{"compound": "Ni2LaSi2", "space_group": "I4/mmm", "method": "PET-OMAD-S (machine-learned potential)", "incompressibility [GPa]": 118}
{"compound": "MgBe2N2", "space_group": "P-3m1", "system": "+0.5% uniaxial strain along [0001]", "method": "PBE0", "calculated direct gap E_g,dir [eV]": 7.085}
{"compound": "beta-Zr", "space_group": "Im-3m", "method": "r2SCAN", "electronic DOS in a window of about ±0.2 eV centered on the Fermi energy [states/eV per atom]": 1.757, "average electron speed at the Fermi level [10⁵ m/s]": 4.114, "Drude ħω_p (rms average over x, y and z) [eV]": 6.411, "bulk resistivity × MFP, directional mean [10⁻¹⁶ Ω m²]": 5.756, "structural energy difference ΔE relative to the hcp phase [meV atom⁻¹]": 117.9}
{"compound": "B2AlAs3", "space_group": "I-4m2", "method": "PBEsol", "transverse elastic wave velocity in the polycrystal [km s⁻¹]": 4.043, "Debye temperature (elastic) [K]": 523.5}
{"compound": "L12 Cu3Au", "method": "r2SCAN", "remark": "doubtful: it includes the strain energy of another functional's geometry", "E_f [eV atom⁻¹]": -0.04, "lab value": "formation enthalpy -28.45 kJ/mol (quoted from Orr)"}
{"compound": "Na", "space_group": "Im-3m", "method": "PBE", "highest zone-center phonon frequency of the computed cell [1/cm]": 116.3, "ν_H": 0.344, "lab value": "Poisson's ratio 0.315 (bcc, 90 K)"}
{"compound": "Mo3Ti2", "space_group": "R-3m", "method": "PBEsol", "cell volume per atom [Å^3/atom]": 15.3}
{"compound": "AlN", "system": "+1% biaxial strain in (10-10), no Poisson relaxation", "method": "GLLB-SC", "calculated direct gap E_g,dir [eV]": 6.250, "lab value": "unstrained AlN (2H, P63mc): band gap 6.2 eV (direct)"}
{"compound": "BeTe", "space_group": "F-43m", "method": "PBEsol", "hole effective mass m_h* harmonically averaged over directions [m₀]": 0.275}
{"compound": "cubic CeO2", "system": "at 10 GPa", "method": "r2SCAN", "calculated direct gap E_g,dir [eV]": 2.422, "lab value": "CeO2 (cubic fluorite, Fm-3m) at ambient pressure: smallest direct gap 3.27 eV (powder, UV-vis absorption)"}
{"compound": "MoVC", "space_group": "R3m", "method": "SevenNet-l3i5 (machine-learned potential)", "E_f [eV atom⁻¹]": -0.26}
{"compound": "Li3Sb", "space_group": "Fm-3m", "system": "at 4.5 GPa", "method": "LDA", "calculated direct gap E_g,dir [eV]": 2.900, "lab value": "Li3Sb (Fm-3m): smallest direct gap 3.1 eV (film, optical)"}
{"compound": "RbN3", "space_group": "P4/mmm", "method": "PBEsol", "remark": "without LO-TO splitting", "maximum zone-center phonon frequency (no LO-TO splitting) [1/cm]": 2159, "lab value": "RbN3 (I4/mcm): highest zone-centre phonon 2008 cm⁻¹ (infrared)"}
{"compound": "YKS2", "space_group": "R-3m", "method": "LDA", "cell volume per atom [Å^3/atom]": 24.1, "lab value": "volume 25.54 Å³/atom (293 K, diffraction)"}
{"compound": "Li2RhIn", "space_group": "F-43m", "method": "PET-OMAD-S (machine-learned potential)", "v_L (polycrystal) [km s⁻¹]": 4.200, "transverse elastic wave velocity in the polycrystal [km s⁻¹]": 1.994, "Debye temperature (elastic) [K]": 270.3}
{"compound": "AlY2ScN4", "space_group": "Cmmm", "method": "PET-OMAD-S (machine-learned potential)", "remark": "without LO-TO splitting", "maximum zone-center phonon frequency (no LO-TO splitting) [1/cm]": 676}